Simulation summary

1. ScGa3O6 (Cm): GFN1-xTB (tight binding) atomic volume 11 Å^3/atom
2. Co1 Fe2 Mn2 Ni3 (No. 99), (001) plane strained biaxially by +1.5%: PET-OMat-S (machine-learned potential) atomic volume 11 Å^3/atom
3. S5 Ta1 V1 (No. 10): PET-MAD-S 1.6 (machine-learned potential) atomic volume 21 Å^3/atom
4. B20 FeSi: CHGNet 0.3.0 (machine-learned potential) atomic volume 11 Å^3/atom
5. Mg2ZrTiO6 (P4mm): SevenNet-0 (machine-learned potential) atomic volume 14 Å^3/atom
6. β-NiZn (No. 221), under uniaxial strain of -3.6% in the [001] direction: r2SCAN atomic volume 12 Å^3/atom; vs measured: unstrained NiZn (Pm-3m): volume = 12.30 Å³/atom (diffraction)
7. Ni8Ge3Si5 (Pm), -1.5% biaxial strain in the (001) plane: PET-OMat-S (machine-learned potential) atomic volume 13 Å^3/atom
8. C3 Ge4 Si5 (No. 156): r2SCAN+D3(BJ) atomic volume 17 Å^3/atom
9. Ge1 O7 Si1 Y2 (No. 8): PBEsol atomic volume 13 Å^3/atom
10. ordered Hf₀.₂₅Zr₀.₅Ti₀.₂₅O₂ (No. 121), (110) plane strained biaxially by -1%: MACE-MPA-0 (machine-learned potential) atomic volume 11 Å^3/atom
11. NaMn2InSe4 (I-42m): PBE atomic volume 28 Å^3/atom
12. Ti3Ni20B6 (Fm-3m): PBE atomic volume 10 Å^3/atom
13. Al2Zr2O7 (C2/m), at 4 GPa: PBEsol atomic volume 12 Å^3/atom
14. Hg2 Pd1 Zn1 (No. 25): optB88-vdW atomic volume 19 Å^3/atom
15. LaCu3Pt2 (P6/mmm), -1.6% uniaxial strain along [1-100]: PET-OMat-S (machine-learned potential) atomic volume 17 Å^3/atom
16. Al1 Bi1 Ga1 Sb1 (No. 156), (0001) plane strained biaxially by -0.75%: PET-OMat-S (machine-learned potential) atomic volume 32 Å^3/atom
17. Au (Fm-3m): r2SCAN atomic volume 18 Å^3/atom; vs measured: volume = 16.88 Å³/atom (293 K, diffraction)
18. rock-salt ZrO (No. 225): MS2 atomic volume 12 Å^3/atom; vs measured: volume = 12.33 Å³/atom (diffraction)
19. spinel Ge₂SiN₄: rSCAN atomic volume 9 Å^3/atom
20. ordered AlAs₀.₇₅Sb₀.₂₅ (No. 160), (0001) plane strained biaxially by -1%: PBE atomic volume 25 Å^3/atom
21. Ba2 Ca1 O6 Te1 (No. 225): PET-OMat-S+D3(BJ) (machine-learned potential) atomic volume 15 Å^3/atom
22. Ga1 Li1 S1 Te1 (No. 156): SevenNet-l3i5 (machine-learned potential) atomic volume 21 Å^3/atom
23. Mo2Sn2S7Se (P3m1): PBE+D3(BJ) atomic volume 20 Å^3/atom
24. Mo2 Se9 W1 (No. 164): r2SCAN atomic volume 30 Å^3/atom